{"formula": "Zr2PdAg3Al2", "sg": "P3m1, #156", "xc": "SOGGA", "density of states within about 0.2 eV of the Fermi level [states/eV per atom]": 0.497}
{"formula": "NiCuAl3", "sg": "Imm2, #44", "xc": "WC", "density of states within about 0.2 eV of the Fermi level [states/eV per atom]": 0.290}
{"formula": "MnFePtNi5", "sg": "Amm2, #38", "case": "uniaxial strain ε = +3% along [100]", "xc": "BLYP", "density of states within about 0.2 eV of the Fermi level [states/eV per atom]": 0.752, "spin polarisation near the Fermi level [%]": -35.26, "largest spin moment on one atom [μB]": 3.318}
{"formula": "VAl4", "sg": "Im-3m", "xc": "mBEEF", "remark": "doubtful", "density of states within about 0.2 eV of the Fermi level [states/eV per atom]": 0.583}
{"formula": "FeO", "sg": "P63mc", "case": "on the lattice of CoO", "xc": "r2SCAN+SOC", "density of states within about 0.2 eV of the Fermi level [states/eV per atom]": 0.205, "largest spin moment on one atom [μB]": 3.618, "largest orbital moment on one atom, in size [μB]": 0.040, "lab value": "FeO (Fm-3m): ordered moment = 4.03 μB (for Fe, for the composition Fe₀.₉₉O, at 8 K, by neutron diffraction, on a powder)"}
{"formula": "Au6InSn", "sg": "Cmmm", "xc": "DFT-PBEsol", "density of states within about 0.2 eV of the Fermi level [states/eV per atom]": 0.362}
{"formula": "Sr3BiO6", "sg": "R-3, #148", "case": "uniaxial strain ε = +1% along [0001]", "xc": "OFR2", "remark": "doubtful: the average over energy may be far from the value at the Fermi level itself, and can even change the other way", "density of states within about 0.2 eV of the Fermi level [states/eV per atom]": 1.195}
{"formula": "iron tetrachloride", "sg": "I-42m, #121", "xc": "DFT (LDA)", "density of states within about 0.2 eV of the Fermi level [states/eV per atom]": 0.984, "spin polarisation near the Fermi level [%]": 100, "largest spin moment on one atom [μB]": 3.240}
{"formula": "WMo3", "sg": "P2/m", "case": "+1.5% uniaxial strain along [001], other dimensions held", "xc": "WC", "density of states within about 0.2 eV of the Fermi level [states/eV per atom]": 0.603, "mean Fermi velocity [10⁵ m/s]": 6.893}
{"formula": "RuNiAl2", "sg": "P4/mmm", "xc": "MS0", "density of states within about 0.2 eV of the Fermi level [states/eV per atom]": 0.330, "mean Fermi velocity [10⁵ m/s]": 5.558}
{"formula": "ReIr3", "sg": "P63/mmc", "xc": "DFT-HSE06", "remark": "doubtful", "density of states within about 0.2 eV of the Fermi level [states/eV per atom]": 0.548}
{"formula": "Ti3SiB", "sg": "Cmcm, #63", "xc": "DFT-HSE06", "density of states within about 0.2 eV of the Fermi level [states/eV per atom]": 0.482}
{"formula": "selenium", "sg": "Pm-3m, #221", "xc": "DFT-r2SCAN", "density of states within about 0.2 eV of the Fermi level [states/eV per atom]": 0.488, "mean Fermi velocity [10⁵ m/s]": 15.99}
{"formula": "ZrTaSe4", "sg": "P-3m1, #164", "xc": "HSE06+D3(BJ)", "density of states within about 0.2 eV of the Fermi level [states/eV per atom]": 0.327}
{"formula": "Mo7Co", "sg": "R-3m, #166", "xc": "DFT (LDA)", "remark": "not the ground state", "density of states within about 0.2 eV of the Fermi level [states/eV per atom]": 1.068, "spin polarisation near the Fermi level [%]": -12.98, "largest spin moment on one atom [μB]": 1.216}
{"formula": "ordered Ti2Ga0.5Al0.5N", "sg": "P-6m2, #187", "xc": "OFR2", "density of states within about 0.2 eV of the Fermi level [states/eV per atom]": 0.425}
{"formula": "WNi2", "sg": "Cmcm, #63", "xc": "MS-PBEl", "density of states within about 0.2 eV of the Fermi level [states/eV per atom]": 0.731}
{"formula": "Li2LuMnSe4", "sg": "P2/m, #10", "xc": "MGGAC", "density of states within about 0.2 eV of the Fermi level [states/eV per atom]": 0.249, "spin polarisation near the Fermi level [%]": 99.83, "largest spin moment on one atom [μB]": 4.142}
{"formula": "Ti2Ta2Cr2C3", "sg": "C2/m", "xc": "r2SCAN-L", "density of states within about 0.2 eV of the Fermi level [states/eV per atom]": 0.418}
{"formula": "V2TeSe6", "sg": "C2/m, #12", "xc": "r2SCAN+rVV10", "density of states within about 0.2 eV of the Fermi level [states/eV per atom]": 0.435, "spin polarisation near the Fermi level [%]": 64.12, "largest spin moment on one atom [μB]": 1.508}
{"formula": "CoSiPt4", "sg": "Cmmm, #65", "xc": "DFT-PBEsol", "density of states within about 0.2 eV of the Fermi level [states/eV per atom]": 0.683, "spin polarisation near the Fermi level [%]": -24.55, "largest spin moment on one atom [μB]": 1.511, "magnetocrystalline anisotropy (positive for an easy axis) [meV/atom]": -0.847, "magnetocrystalline anisotropy per volume (positive for an easy axis) [MJ/m³]": -9.882, "orbital moment of the most magnetic element [μB]": 0.053}
{"formula": "Sc2FeGa4Sn2", "sg": "I4/mmm, #139", "case": "-0.75% (001) biaxial strain", "xc": "DFT-PBEsol", "remark": "doubtful", "density of states within about 0.2 eV of the Fermi level [states/eV per atom]": 0.274}
{"formula": "NiAl4", "sg": "I4/m, #87", "case": "-1.2% (001) biaxial strain", "xc": "OFR2", "density of states within about 0.2 eV of the Fermi level [states/eV per atom]": 0.411}
{"formula": "Fe2Ga3", "sg": "P-3m1, #164", "xc": "PBEsol+SOC", "density of states within about 0.2 eV of the Fermi level [states/eV per atom]": 0.721, "largest spin moment on one atom [μB]": 1.891, "largest orbital moment on one atom, in size [μB]": 0.067}
{"formula": "BaNbAs2", "sg": "R-3m", "case": "on the lattice of BaNbP2", "xc": "HISS", "density of states within about 0.2 eV of the Fermi level [states/eV per atom]": 0.480, "mean Fermi velocity [10⁵ m/s]": 4.862}
{"formula": "ZrIr7", "sg": "Fm-3m", "xc": "DFT-r2SCAN", "density of states within about 0.2 eV of the Fermi level [states/eV per atom]": 0.700, "shear modulus (Hill average) [GPa]": 194.1, "Young's modulus (Hill average) [GPa]": 487.1, "elastic constant C11 [GPa]": 531.0, "elastic constant C12 [GPa]": 231.6, "elastic constant C44 [GPa]": 230.9}
{"formula": "Ge2W", "sg": "I4/mmm, #139", "xc": "rMS-RPBEl", "density of states within about 0.2 eV of the Fermi level [states/eV per atom]": 0.265, "mean Fermi velocity [10⁵ m/s]": 4.630}
{"formula": "Ta7Ni", "sg": "Im-3m, #229", "xc": "DFT-PBEsol", "density of states within about 0.2 eV of the Fermi level [states/eV per atom]": 1.037, "shear modulus (Hill average) [GPa]": 63.38, "Young's modulus (Hill average) [GPa]": 172.6, "elastic constant C11 [GPa]": 293.8, "elastic constant C12 [GPa]": 165.9, "elastic constant C44 [GPa]": 63.00}
{"formula": "LuScSi", "sg": "I4/mmm, #139", "case": "(001) in-plane biaxial strain of -3%, no out-of-plane cell relaxation", "xc": "DFT-PBEsol", "density of states within about 0.2 eV of the Fermi level [states/eV per atom]": 1.248, "energy relative to the unstrained cell [meV/atom]": 22.54, "mean in-plane stress, positive in tension [GPa]": -5.737}
{"formula": "TaVW2C3", "sg": "R3m, #160", "xc": "DFT-r2SCAN", "density of states within about 0.2 eV of the Fermi level [states/eV per atom]": 0.445}
{"formula": "ordered GaAs0.5Sb0.5", "sg": "R3m, #160", "xc": "DFT (LDA)", "density of states within about 0.2 eV of the Fermi level [states/eV per atom]": 0.031}
{"formula": "Sc3Pd2Al3Ga", "sg": "P-6, #174", "xc": "vdW-DF-C09", "density of states within about 0.2 eV of the Fermi level [states/eV per atom]": 0.578}